First-principles data

r2SCAN+D3(BJ) run on C18H10Br2N2 (P2_1/c, No. 14) finished: E_f = -0.06 eV/atom
PBEsol run on Ru2Ir3Co intermetallic (Amm2, No. 38), -1% strain applied along the [100] axis finished: density of states N(E) averaged over approximately E_F ± 0.2 eV = 1.056 states/eV per atom, spin polarization around the Fermi energy = 1.85 %, maximum site-projected spin moment = 0.814 Bohr magnetons, ΔE vs. the undeformed cell = 2.300 meV atom⁻¹, tension-positive uniaxial stress = -5.559 GPa
rMS-RPBEl run on copper germanide Cu2Ge (Fm-3m, No. 225) finished: volume per atom = 14.8 Å³/atom
SevenNet-l3i5 (machine-learned potential) run on Rh3Co intermetallic (Pm-3m, No. 221), -1.5% strain applied along the [110] axis finished: volume per atom = 13.3 Å³/atom
PBEsol run on RaSb2O6 (P-31m, No. 162) finished: effective mass of electrons = 0.38 m0
MACE-MPA-0 (machine-learned potential) run on Ga2Al4N3As3 (Cm) (remark: doubtful: it relaxed to a cell whose proportions differ from the given one's by over 8%) finished: K_0 = 94 GPa
TM run on zinc telluride (P6_3/mmc, No. 194), external pressure of 4 GPa finished: volume per atom = 25.8 Å³/atom [experiment: ZnTe (F-43m) at ambient pressure: volume 28.08 Å³/atom (diffraction)]
HSE06 run on Hg2MgSTe2 (I-4m2, No. 119), +1% (110) biaxial strain finished: calculated bandgap energy = 0.90 eV
r²SCAN run on Mg2GeSn3O6 (Cm, No. 8) finished: calculated direct gap E_g,dir = 1.968 eV
rVV10 run on C16Co2F24Se8 (P-1, No. 2) finished: K_0 = 14 GPa
PET-OMat-S (machine-learned potential) run on thallium sodium samarium chloride Tl2NaSmCl6 (Fm-3m, No. 225) finished: minimum optical phonon frequency ω_min at the Γ point (imaginary modes negative) = -63.96 cm^-1
HSE06 run on IrCo2AgAl4 intermetallic (C2/m, No. 12), ordered, space group C2/m finished: density of states N(E) averaged over approximately E_F ± 0.4 eV = 0.280 states/eV per atom
LDA run on FePb2C6N6 (P-3, No. 147) finished: effective mass of electrons = 1.41 m0
r2SCAN+D3(BJ) run on C (I4/mmm) finished: calculated bandgap energy = 0.00 eV [experiment: C (diamond): band gap 5.47 eV (near room temperature)]
PBEsol run on potassium tantalate (Pm-3m, No. 221), -1% (110) biaxial strain finished: calculated direct gap E_g,dir = 2.666 eV [experiment: unstrained KTaO3 (Pm-3m): smallest direct gap 4.35 eV (single crystal, spectroscopic ellipsometry)]
HSE06 run on zirconium titanium selenide Zr3TiSe8 (Cmmm, No. 65) finished: volume per atom = 25.5 Å³/atom
HSEsol run on B2 yttrium antimonide finished: calculated bandgap energy = 0.00 eV
PET-OMat-S (machine-learned potential) run on Y3Pd3Al2Cd (Amm2) finished: minimum optical phonon frequency ω_min at the Γ point (imaginary modes negative) = 75.69 cm^-1
r2SCAN+rVV10 run on cobalt titanium silicide Co2TiSi2 (I4/mmm, No. 139) (remark: doubtful: it includes the strain energy of another functional's geometry) finished: E_f = -0.57 eV/atom
vdW-DF run on CrNbZn4 intermetallic (F-43m, No. 216) finished: magnetic moment per atom = 0.16 μB/atom
HSE06+D3 run on copper(I) cyanide (P6mm, No. 183) (remark: doubtful: two programs disagree under rev-vdW-DF2) finished: calculated direct gap E_g,dir = 3.454 eV
r²SCAN run on V2Ni3 intermetallic (Cmcm, No. 63) finished: density of states N(E) averaged over approximately E_F ± 0.2 eV = 0.824 states/eV per atom, spin polarization around the Fermi energy = 7.56 %, Hill-averaged shear modulus G_H = 74.18 GPa, modulus of elasticity (Hill average) = 199.7 GPa, maximum site-projected spin moment = 0.738 Bohr magnetons, Poisson's ratio from the Hill-averaged bulk and shear moduli = 0.346
HSE06 run on chromium boride Cr5B3 (I4/mcm, No. 140), external pressure of 3 GPa finished: volume per atom = 8.8 Å³/atom [experiment: Cr5B3 (I4/mcm) at ambient pressure: volume 9.91 Å³/atom (diffraction)]
HSE06 run on Ag2MnCl4 (I-4) finished: unit cell dimension a = 5.834 Å, c-axis length = 12.01 Å, mass per unit volume = 3.352 g/cm3, average nearest-neighbour interatomic distance = 2.449 Å
rVV10 run on C4H4O2 (P-1, No. 2) (remark: without LO-TO splitting) finished: highest optical phonon frequency at Γ = 3023 cm^-1
PBEsol run on In3Ga4P3Sb4 (R3m, No. 160), external pressure of 4 GPa finished: calculated bandgap energy = 0.00 eV
r²SCAN run on CdZn4S3Se2 (I-4m2, No. 119) finished: effective mass of electrons = 0.16 m0
HSE06 run on barium molybdenum sulfide BaMoS4 (I4_1/a, No. 88) finished: calculated bandgap energy = 1.88 eV
PBEsol run on yttrium oxytelluride (I4/mmm, No. 139), +2% (110) biaxial strain finished: m_h* (harmonic average over directions) = 0.413 m0, ΔE vs. the undeformed cell = 7.887 meV atom⁻¹, avg. in-plane stress (+ = tension) = 3.292 GPa
PBE0 run on sodium bismuth tin oxide NaBiSn2O6 (Cmm2, No. 35) finished: calculated bandgap energy = 3.72 eV
PBEsol run on Mn5Pt4Au intermetallic (P4/mmm, No. 123) (remark: not the ground state) finished: E_f = -0.17 eV/atom
BLYP run on anti-La2O3-type magnesium nitride finished: m_h* (harmonic average over directions) = 0.425 m0